rev-vdW-DF2 run on trigonal Ru3CuAl2 (P-3m1, trigonal), (10-10) facet, 7.3 Å film (remark: doubtful: it includes the strain energy of another functional's geometry) finished: γ_surf = 2.33 J/m2
DFT (LDA) run on tetragonal WRh (P4/mmm, tetragonal), (110) facet, 5.8 Å film finished: DOS within ~0.2 eV of E_F = 1.125 states/eV per atom
rVV10 run on hexagonal lead(II) oxide (P6_3mc, hexagonal), two-dimensional (2D) nanosheet, 2 layers finished: cleavage energy E_cl = 0.40 J/m2
TM run on monoclinic GaAl2Te3 (C2/m, monoclinic) finished: theoretical largest E_g near the Fermi energy = 1.471 eV, theoretical ε(lowest unoccupied) − ε(highest occupied) = 1.471 eV
DFT-r2SCAN run on SrCu2O2 (I41/amd) finished: length of lattice vector a = 5.456 angstrom, lattice parameter c = 9.843 angstrom; vs measured: a = 5.469, c = 9.826 Å (powder)
DFT-PBEsol run on rhombohedral CoCuSn4 (R-3m, rhombohedral), (11-20) facet, 8.8 Å film (remark: doubtful) finished: DOS within ~0.2 eV of E_F = 0.417 states/eV per atom
AM05 run on tetragonal Ti2Ni2Ga (P4/mbm, tetragonal), neutral gallium-on-titanium antisite, 30-atom cell finished: DOS within ~0.4 eV of E_F = 0.693 states/eV per atom
DFT-r2SCAN run on Pd4Cu (I4/mmm), (110) surface, 5.8 Å film finished: average nearest-neighbor distance = 2.637 angstrom, z_max − z_min of the slab's atomic positions = 3.883 angstrom, minimum distance between any two atoms = 2.545 angstrom
DFT-HSE06 run on hexagonal TaWGe (P-62m, hexagonal), (10-10) facet, 12.2 Å film finished: theoretical energy gap = 0.00 eV
DFT-HSE06 run on hexagonal LaNbSi3 (P6_3/mmc, hexagonal), neutral niobium vacancy, 30-atom cell finished: DOS within ~0.4 eV of E_F = 0.332 states/eV per atom
DFT-PBEsol run on orthorhombic MgZn2S2Te (Imm2, orthorhombic), (010) facet, 10.2 Å film finished: γ_surf = 0.44 J/m2
DFT-r2SCAN run on orthorhombic Pd6AgAlGa (Fmm2, orthorhombic) finished: mass density = 10.46 g/cm^3, average nearest-neighbor distance = 2.604 angstrom, length of lattice vector a = 4.204 angstrom, cell length b = 10.14 angstrom, lattice parameter c = 12.55 angstrom, avg. distance from Al to its 12 NNs = 2.736 angstrom